Computed values

| crystal | space group | system | theory | remark | work function [eV] | experimental value |
|---|---|---|---|---|---|---|
| NiPtGeSi | Pmc2₁ | (010) facet, 11.8 Å thick | DFT (PBEsol) | - | 4.78 | - |
| ordered In₀.₂Al₀.₈As₀.₈Sb₀.₂ | Imm2 | (010) facet, 6.2 Å thick | DFT-LDA | - | 5.21 | - |
| RuFe2Ni | P4/mmm | (110) surface, 8.4 Å film | DFT (PBEsol) | - | 4.60 | - |
| ordered Si₁.₅Ge₀.₅C | Imm2 | (100) facet, 4.8 Å thick | DFT (PBEsol) | - | 5.20 | - |
| C | R-3m | sheet, 3 layers | HSE06 hybrid DFT | doubtful | 4.34 | C (P63/mmc): work function = 4.8 eV (film, 7 layers, Kelvin probe force microscopy in ultra-high vacuum) |
| ScTaGe4 | F222 | (110) surface, 6.6 Å film | r2SCAN meta-GGA | - | 4.60 | - |
| rock-salt SnSe | Fm-3m | (110) surface, 6.3 Å film | r2SCAN+rVV10 | - | 4.17 | SnSe (Pnma): work function = 3.9 eV |
| NbSSe | R3m | nanosheet, 4L | DFT-LDA | doubtful | 5.99 | - |
| L10 AuPd | - | (110) facet, 12.0 Å thick | DFT (PBEsol) | - | 5.42 | - |
| Janus PtSSe | - | nanosheet, 4L | PBE+D3(BJ) | doubtful | 5.60 | - |
| MoNbCN | P6₃mc | (112̄0) facet, 5.9 Å thick | DFT (PBE) | - | 3.79 | - |
| CoRuSi₂ | - | slab model of the (100) surface, ~9 Å thick | DFT-LDA | doubtful | 4.69 | - |
| TaHf₂C₃ | I4/mmm | (001) facet, 13.6 Å thick | DFT (PBE) | - | 3.48 | - |
| Al₂NiTa | I4̄m2 | (100) facet, 3.8 Å thick | DFT-LDA | - | 3.91 | - |
| Cu | Fm3̄m | (110) facet, 8.9 Å thick | DFT (PBE) | - | 4.21 | work function = 4.48 eV (fcc, single crystal, (110) face, photoemission) |
| ordered Hf₀.₇₅Zr₀.₂₅N | R3̄m | (112̄0) facet, 8.0 Å thick | DFT (PBEsol) | - | 3.60 | - |
| MnP-type NiSi | - | (100) facet, 10.4 Å thick | DFT (PBE) | - | 4.83 | NiSi (Pnma): work function = 4.84 eV (approximate value) |
| Na6PbO5 | I4mm | (100) surface, 3.9 Å film | DFT (PBE) | - | 3.52 | - |
| ZrTi5N6 | C2/m | (100) surface, 12.8 Å film | DFT (PBEsol) | - | 3.05 | - |
| WMo2 | Fmmm | (010) surface, 8.9 Å film | r2SCAN meta-GGA | - | 4.73 | - |
| GaTe | - | neutral Ga vacancy in a sheet, 36-atom cell | PBE+D3 | doubtful | 5.03 | - |
| BaPI | Cc | (010) facet, 10.2 Å thick | revPBE+D3(BJ) | doubtful: the cells may differ in a second way, such as a distortion that only some of them made, so their differences needn't come from the stated change | 4.11 | - |
| rhombohedral Ni₃S₂ | - | (0001) facet, 7.0 Å thick | r2SCAN+rVV10 | - | 5.39 | - |
| AlB2-type ScB₂ | - | (112̄0) facet, 7.8 Å thick | DFT (PBE) | - | 3.71 | work function = 5 eV (single crystal, (11-20) face, synchrotron X-ray photoemission) |
| NbHfCN | P4/mmm | (110) facet, 6.7 Å thick | DFT (PBE) | - | 2.99 | - |
| MoTa | - | slab model of the (010) surface, approximately 14 Å thick, {110} in cubic notation, with niobium replacing the outermost tantalum | DFT (PBE) | - | 4.56 | - |
| Sn₄Ni₃ | C2/m | (001) facet, 15.0 Å thick | DFT (PBE) | - | 4.40 | - |
| FeCoNi | - | (100) film, about 12 Å thick ({0001} on the underlying hexagonal axes) | DFT (PBEsol) | - | 5.20 | - |
| ZrCl | R3̄m | nanosheet, 2L | DFT-LDA | - | 4.10 | - |
| WTaGeSi₃ | Amm2 | (010) facet, 6.9 Å thick | DFT (PBEsol) | - | 4.32 | - |
| TaHfSi | Pnma | (010) facet, 3.6 Å thick | DFT (PBEsol) | - | 3.74 | - |
| PtHfSi | Pnma | (010) facet, 7.8 Å thick | DFT-LDA | - | 4.54 | - |